GGA-PBEsol predicts that Fr2ZnTe2 (space group Ibam) has a calculated smallest direct gap of 1.829 eV.
PET-OMAD-S (machine-learned potential) gives CuSbN2 (space group I-42d) a V/N of 13 A^3/atom.
vdW-DF3-opt1 gives RuCuZn2 (space group P4/mmm) a DOS near EF (about ±0.2 eV) of 0.393 states/eV per atom and an avg. Fermi velocity vF of 4.677 10⁵ m/s.
LDA predicts that NaMoO₂ (sodium molybdenum oxide) (space group R3̄m) has a calculated energy gap of 0.0 eV.
r²SCAN predicts that HgAu2ZnGa (space group P3m1) has a V/N of 20 A^3/atom.
r²SCAN gives Ga₂AsBi (space group I4̄2d) a softest optical mode frequency at q = 0 (negative if unstable) of 49.91 cm⁻¹.
GGA-PBEsol gives intermetallic TaV₃Ga₄ (space group Cm) an E_form of -0.2 eV atom⁻¹.
r²SCAN gives Li₂BaSnO₄ (lithium barium tin oxide) (space group I4̄2m) (remark: without LO-TO splitting) a highest-frequency Γ mode without LO–TO splitting of 640 cm⁻¹.
GGA-PBEsol predicts that Mg₂ZnO₃ (magnesium zinc oxide) (space group Immm) (uniaxial strain ∥ [001]: -0.8%) has an energy relative to the unstrained structure of 0.622 meV atom⁻¹ and a σ_uniaxial (tensile > 0) of -2.206 GPa.
HSE predicts that CsRb2ReO4 (space group I-4) (+2.4% biaxial strain in the (001) plane, other dimensions held) has a calculated smallest direct gap of 3.311 eV, an energy relative to the unstrained structure of 6.137 meV atom⁻¹ and a mean biaxial stress (tension positive) of 1.679 GPa.
PET-OMat-S (machine-learned potential) gives L21 TiCu₂Al (uniaxial strain ∥ [110]: -1.5%) a V/N of 14 A^3/atom. In the lab, unstrained TiCu2Al (Fm-3m) shows a volume of 13.66 Å³/atom (diffraction).
r²SCAN gives intermetallic Ta₃ZrW₂ (space group P4/mmm) a V/N of 18 A^3/atom.
GGA-PBEsol gives intermetallic Y₂Ir₂Li (space group Immm) an incompressibility of 98 GPa.
GGA-PBEsol predicts that ZrNiCu (space group I4mm) has an E_form of -0.3 eV atom⁻¹.
GGA-PBEsol predicts that SnSi₂Ge (space group Cm) has a V/N of 24 A^3/atom.
HSE06+BSE predicts that Na2SnGeCl6 (space group R3) has a ground-state direct-exciton binding energy of 1.062 eV, an excitation energy of the lowest-lying bright excitonic state of 3.668 eV and a n_BSE(589 nm) of 1.994.